Simulation summary

molybdite (MoO$_3$), +0.8% biaxial strain in the (100) plane by HSE06 → calculated min. direct gap 4.272 eV; vs experiment: MoO3 (orthorhombic alpha-MoO3, Pnma): smallest direct gap = 3.2 eV (nanostructure, diffuse reflectance spectroscopy)
HfVO4 (C2/m), +2.4% biaxial strain in the (001) plane by MS2 → total magnetic moment per atom 0.17 μB/atom
Pb2MgSnTe4 (R3m) by AM05 (remark: doubtful: it includes the strain energy of another functional's geometry) → E$_f$ -0.46 eV atom⁻¹
orthorhombic CClF$_3$ (Cmc2$_1$) by DD-r²SCANH → calculated bandgap energy 12.35 eV
monoclinic FeCo$_4$Ni$_2$Pd (Pm) by EAM (force field) → lowest optical phonon frequency at Γ (imaginary shown as negative) 72.08 cm^-1
tetragonal NbAu$_6$Zn (P4/mmm) by r²SCAN → near-Fermi-level density of states (DOS, window half-width ≈ 0.2 eV) 0.430 states/eV per atom
monoclinic Mg$_2$Cd$_2$HgTe$_5$ (Cm), +1% biaxial strain in the (001) plane by PET-MAD-S 1.6 (machine-learned potential) → strain energy 0.907 meV per atom, mean in-plane stress (negative in compression) 0.413 GPa
Sc4SeTe2 (R-3m) by SevenNet-0 (machine-learned potential) → E$_f$ -1.09 eV atom⁻¹
calcite-type FeBO3 (R-3c), +1% uniaxial strain along [0001] by r²SCAN+rVV10 → total magnetic moment per atom 0.00 μB/atom
Hf2ZrO (Cc), -0.5% biaxial strain in the (001) plane by HISS → calculated bandgap energy 0.00 eV
InAlBAs3 (Pm), Pm order with 56% unlike pairs by r²SCAN → mass per unit volume 4.907 g/cc, mean distance to the closest neighbouring atom 2.267 Å
trigonal InS (P-3m1) by r²SCAN+D3(BJ) → single-crystal elastic constant C33 30.78 GPa, single-crystal elastic constant C44 10.81 GPa, VRH Poisson's ratio 0.259
trigonal Hf$_3$TiC$_2$S$_2$ (P3m1) by TASK → calculated bandgap energy 0.00 eV
tetragonal MoPd$_7$ (I4/mmm), -0.75% biaxial strain in the (100) plane by MEAM (force field) → volume 14.7 Å^3/atom
cinnabar-type HgSe by LDA → lowest optical phonon frequency at Γ (imaginary shown as negative) 28.80 cm^-1
tetragonal Li$_3$Hg$_2$In$_3$Se$_8$ (P-4) by PBEsol → lowest optical phonon frequency at Γ (imaginary shown as negative) 21.11 cm^-1
MnGa2Se4 (I-4), +1% uniaxial strain along [001], other dimensions held by HSE06 → largest on-site spin moment 4.497 μ_B, median photon energy hν for optical transitions 6.334 eV, strain energy 0.515 meV per atom, uniaxial normal stress (compression negative) 0.556 GPa; vs experiment: unstrained MnGa2Se4 (I-4): ordered moment = 4.8 μB (for Mn, neutron powder diffraction at 4.2 and 3 K)
tetragonal Cu$_2$ZnGaTe$_4$ (I-4), +0.5% uniaxial strain along [100] by HSEsol → calculated bandgap energy 0.00 eV
SrPbTe2 (P4/mmm) by B3PW91 → calculated bandgap energy 2.00 eV
CTe2 (Pbcn) by PET-OMat-S+D3(BJ) (machine-learned potential) (remark: without LO-TO splitting) → highest phonon wavenumber at q = 0 (without LO–TO splitting) 1062 cm^-1
cubic Nb$_4$CuTe$_8$ (F-43m) by HSE06 → E$_f$ -0.47 eV atom⁻¹
La4Cd4SiGe3 (C2) by PET-MAD-S 1.6 (machine-learned potential) → lowest optical phonon frequency at Γ (imaginary shown as negative) 30.04 cm^-1
cubic Xe (Fm-3m), at 2 GPa by r²SCAN+D3(BJ) → volume 46.9 Å^3/atom
tetragonal ordered Cd$_{0.5}$Zn$_{0.5}$Se (P4/mmm) by PBEsol → a-axis length 3.874 Å, lattice constant c 5.476 Å, mass per unit volume 6.785 g/cc, mean distance to the closest neighbouring atom 2.738 Å
monoclinic Ag$_3$Ga$_2$BiSe$_6$ (C2/m) by r²SCAN → avg. NN distance at the Bi site (6 neighbors) 2.909 Å
rhombohedral Ag$_3$Ru$_4$ (R-3m), +2% biaxial strain in the (0001) plane by r²SCAN → volume 15.6 Å^3/atom
Hf3TiC3N (Amm2) by RPA@r²SCAN → E$_f$ -1.24 eV atom⁻¹
orthorhombic V$_6$Ni$_3$Pt (Amm2) by vdW-DF-cx → near-Fermi-level density of states (DOS, window half-width ≈ 0.2 eV) 0.986 states/eV per atom
tetragonal CdMnOS (P4/nmm) by r²SCAN (remark: not the ground state) → E$_f$ -1.22 eV atom⁻¹
hexagonal K$_2$Cd (P6/mmm), on the lattice of K2Ag by r²SCAN → mean distance to the closest neighbouring atom 3.530 Å, avg. NN distance at the Cd site (14 neighbors) 3.878 Å
triclinic C$_{32}$H$_{22}$CuN$_8$O$_4$S$_4$ (P1) by LDA+U → largest on-site spin moment 0.309 μ_B
Zr5WZn2 (I4/mmm) by r²SCAN → a-axis length 4.879 Å, lattice constant c 13.12 Å, mass per unit volume 8.194 g/cc, mean distance to the closest neighbouring atom 2.931 Å, shortest bond length from Zn to its first coordination sphere 2.924 Å, first-shell Zn bond distance (max.) 3.450 Å